r²SCAN-L run on TiSiO4 [Pnc2] finished: average electron effective mass = 2.50 mₑ
PBEsol run on PtNiSi [P42/mmc] finished: product of resistivity and electron mean free path along the c direction = 6.595 10⁻¹⁶ Ω m²
PET-OMAD-S (machine-learned potential) run on MoPt2-type VPt2 [Immm], (010) biaxial strain, ε = -2.25% finished: atomic volume = 13.9 Å³/atom; vs expt.: unstrained VPt2 (Immm): volume 14.39 Å³/atom (diffraction)
Stillinger-Weber (force field) run on Cd3Hg2SeTe4 [R3m] finished: B0 = 44 GPa
LDA run on Ag2ZnSiSe3S [P1] (remark: doubtful) finished: hole effective mass (harmonic mean over directions) = 0.850 mₑ
r²SCAN+D3(BJ) run on Au2Ga2S3Se [P3m1], pressure: 3 GPa finished: cell length a = 3.782 Å, c = 14.36 Å, density ρ = 6.615 g/cm3, mean NN distance = 2.360 Å, mean distance d_avg of the 4 nearest atoms from the Au site = 2.447 Å
PBEsol run on Be2Si2PSb3 [C2] finished: B0 = 69 GPa
LDA run on stannite Cu2ZnSiTe4 [I-42m] (remark: doubtful: it includes the strain energy of another functional's geometry) finished: ΔEf = -0.12 eV/atom
r²SCAN+D4 run on K4ZnSb2 [R-3m] finished: ΔEf = -0.53 eV/atom
LDA run on ScTi [P-6m2], 1/1 superlattice finished: density of states N(E) averaged over approximately EF ± 0.4 eV = 1.382 states/eV per atom
r2SCAN run on Ag2ZnSiS3Se [Cm], using the Ag2CdSiS3Se cell parameters finished: lowest zone-center optical phonon frequency (negative if imaginary) = 46.43 cm⁻¹
r2SCAN run on MgInBr3 [Pm-3m] finished: cell length a = 5.284 Å, density ρ = 4.263 g/cm3, mean NN distance = 2.861 Å, average bond length from Br to its 2 closest atoms = 2.642 Å
optB88-vdW run on NiB [I41/amd] finished: density of states N(E) averaged over approximately EF ± 0.2 eV = 0.608 states/eV per atom
SevenNet-l3i5 (machine-learned potential) run on SrAg5Cd [I-4m2] finished: elastic stiffness coefficient c44 = 12.74 GPa, Poisson's ratio (Voigt–Reuss–Hill average) = 0.381, vL (polycrystal) = 3.154 km s⁻¹, polycrystalline shear wave velocity = 1.386 km s⁻¹, θD from the mean sound velocity = 167.1 K
TASK run on CdAlSbSe [R3m] finished: theoretical E_gap = 1.63 eV
AM05 run on TaTi5C4Si2 [P3m1] (remark: doubtful: it includes the strain energy of another functional's geometry) finished: ΔEf = -0.86 eV/atom
r2SCAN run on InGa3P2As2 [Amm2] (remark: without LO-TO splitting) finished: highest Γ-point phonon frequency = 347 cm⁻¹
LDA run on NaSc2BiO6 [R3] (remark: doubtful) finished: hole effective mass (harmonic mean over directions) = 5.015 mₑ
OFR2 run on CaAgZnSi2 [I-4m2] finished: density of states N(E) averaged over approximately EF ± 0.2 eV = 0.196 states/eV per atom
SCAN+rVV10 run on Ti2MoAl5 [I4/mmm] finished: density of states N(E) averaged over approximately EF ± 0.2 eV = 0.572 states/eV per atom
PBEsol run on CsCl2 [C2/m], using the CsBr2 cell parameters finished: theoretical minimum direct band gap = 2.743 eV
PBEsol run on La6Sb3SeS2 [C2/m] finished: density of states N(E) averaged over approximately EF ± 0.4 eV = 0.456 states/eV per atom, shear modulus (VRH average) = 35.95 GPa, E_VRH = 91.55 GPa, maximum zone-centre phonon frequency ω_max of the modelled cell = 196.0 cm⁻¹, energy relative to the composition-weighted average of La2SbSe and La2SbS in their P4/mmm forms = -1.021 meV per atom, Poisson's ratio (Voigt–Reuss–Hill average) = 0.273
PBEsol run on BaSi2 [P6/mmm], -0.5% strain applied along the [11-20] axis finished: atomic volume = 24.1 Å³/atom; vs expt.: unstrained BaSi2 (P6/mmm): volume 26.87 Å³/atom (diffraction)
LDA run on MgHgZn2Te4 [P3m1] finished: average electron effective mass = 0.06 mₑ